HSE06@PBE run on In₆WO₁₂ [R3̄, No. 148] finished: computed energy gap = 3.27 eV
BLYP run on Pb₂Bi₂Fe₂ZrTiO₁₂ [C2, No. 5] (remark: not the ground state) finished: largest local magnetic moment (spin contribution) = 3.537 μ_B
LDA run on YTaC₂ [R3̄m, No. 166], (101̄0) facet, 5.6 Å thick film finished: E_surf = 3.41 J/m^2
PBEsol run on ScIn₂AlN₄ [P2/m, No. 10] finished: static ε_r = 41.9
vdW-DF run on NbWS₂Se₂ [P6̄m2, No. 187], substitutional Te on the Se site, sublattice concentration 1/8 (remark: doubtful) finished: N(E) within ~0.4 eV of E_F = 0.436 states/eV per atom
PET-OMat-S (machine-learned potential) run on stannite Cu2CdSnSe4 [I-42m], neutral Sn vacancy, 32-atom cell, from the pure elements finished: formation energy E_f = 2.79 eV
rVV10 run on Sn₂SSe [Pmn2₁, No. 31], substitutional Al on the Sn site (next to 3 Se), 12.5% Al substitution finished: unit-cell parameter a = 4.118 angstrom, lattice parameter b = 11.60 angstrom, unit cell dimension c = 4.511 angstrom, ⟨d⟩ from the doped site to its 3 NNs = 2.502 angstrom, atomic volume change ΔΩ/Ω_0 = -1.956 %
PET-MAD-S 1.6 (machine-learned potential) run on Tl₈C₄Te₂SeS [R3m, No. 160] finished: volume per atom = 25.5 Å³/atom
PW91 run on IrNiGe₂ [Pmn2₁, No. 31], (100) facet, 3.6 Å thick film (remark: doubtful: it includes the strain energy of another functional's geometry) finished: E_surf = 1.27 J/m^2
r2SCAN+rVV10 run on AlCl3 [C2/m], sheet, 5 layers finished: electron affinity χ = 2.29 eV
r2SCAN+rVV10 run on CdI2-type FeBr2 [P-3m1], sheet, 4 layers finished: work function φ = 5.26 eV
PBE run on HfTi2NbO8 [C222] finished: largest local magnetic moment (spin contribution) = 0.279 μ_B, mixing energy relative to HfTi₃O₈ and HfNb₃O₈ in the C222 structure = -30.01 meV atom⁻¹
B3LYP run on BiSb₃SeTe₅ [Cm, No. 8] finished: computed largest spacing between adjacent energy levels near the Fermi level = 0.790 eV, computed energy gap between occupied and unoccupied states = 0.790 eV
MACE-MPA-0 (machine-learned potential) run on Sc₂InN₃ [P3̄m1, No. 164], (101̄0) facet, 5.6 Å thick film finished: E_surf = 2.16 J/m^2
PBE run on rutile-type RuO₂, (001) facet, 4.6 Å thick film (remark: doubtful: it includes the strain energy of another functional's geometry) finished: E_surf = 2.02 J/m^2
LDA run on β-Ge₃N₄ [P6₃/m, No. 176], substitutional Al on the Ge site, 8.33% Al substitution (remark: doubtful) finished: total spin magnetic moment of the cell = 0.000 μ_B, largest local magnetic moment (spin contribution) = 0.000 μ_B
revPBE run on Al, thin (0001)-oriented layer, thickness of about 12 Å, with substitution of the outermost Al by Ge finished: work function φ = 3.98 eV
PBEsol run on LaBiOSe₂ [P4/nmm, No. 129] finished: unit-cell parameter a = 4.093 angstrom, unit cell dimension c = 14.60 angstrom, calculated density = 7.083 g/cc, mean distance to the closest neighbouring atom = 2.594 angstrom, smallest interatomic separation = 2.375 angstrom; vs observed: a = 4.157, c = 14.107 Å (powder)
r2SCAN run on H₄MnO₂Br₂ [C2/m, No. 12] (remark: not the ground state) finished: volume per atom = 14.7 Å³/atom
MACE-MPA-0 (machine-learned potential) run on Nb₂CrFe [P4/mmm, No. 123] finished: formation energy per atom = -0.02 eV per atom
HSE06+D3(BJ) run on Sb4Se3Te3 [Cm], sheet, 1 layer (remark: doubtful) finished: ionization potential = 5.66 eV
PBEsol run on NbWSi₄, thin (100)-oriented layer, t_film ≈ 8 Å, surface ∥ parent {001}_tet, Al replacing the outermost Si finished: mean distance to the closest neighbouring atom = 2.608 angstrom, vertical distance between the top and bottom atoms = 6.668 angstrom, distance from a substituted site to the nearest host atom in the film = 2.627 angstrom
PBE0@PBE run on AlGaN₂ [P3m1, No. 156], (112̄0) facet, 6.3 Å thick film finished: computed direct band gap = 4.264 eV
PBE run on NaLiTaNbO₆ [R3, No. 146] finished: direction-averaged hole mass m_h (harmonic mean) = 2.916 m_e, mixing energy relative to Li₂TaNbO₆ and Na₂TaNbO₆ in the R3 structure = 16.59 meV atom⁻¹
r2SCAN run on Na₄Mg₄Sb₃P [Cm, No. 8], neutral Sb-on-P antisite, vs. pure elements, 48 atoms/cell finished: formation energy E_f = 0.00 eV
PBEsol run on NaHg₂, thin (101̄0)-oriented layer, thickness of about 14 Å, with substitution of the outermost Hg by Al finished: work function φ = 4.14 eV
PBEsol run on CdZn3SO3 [Pm], under +1.5% of biaxial strain in the (001) plane (on the ordered crystal's own axes) finished: computed largest spacing between adjacent energy levels near the Fermi level = 0.227 eV, computed energy gap between occupied and unoccupied states = 0.227 eV
rev-vdW-DF2 run on NbWS₃Te [P3m1, No. 156], neutral W vacancy, (0001) biaxial strain ε = +0.8% (indexed on the ordered crystal's axes), 24 atoms per cell finished: N(E) within ~0.4 eV of E_F = 0.587 states/eV per atom
PBEsol run on AlGa3P2Br2, sheet (remark: doubtful: the cell and its end members may not have kept one structure) finished: enthalpy of mixing from the two-dimensional end members Al₂PBr and Ga₂PBr of the same structure type = 10.48 meV atom⁻¹
PBE run on TiWGe [P6̄2m, No. 189], (101̄0) facet, 6.1 Å thick film (remark: doubtful: it includes the strain energy of another functional's geometry) finished: E_surf = 2.12 J/m^2
PBEsol run on PbCdSSe [R3m, No. 160] finished: lowest ω_opt(Γ) (< 0 if imaginary) = 63.71 cm-1
PBE run on Al2GaB3N3P3 [P31m] (remark: doubtful) finished: direction-averaged optical dielectric constant = 7.555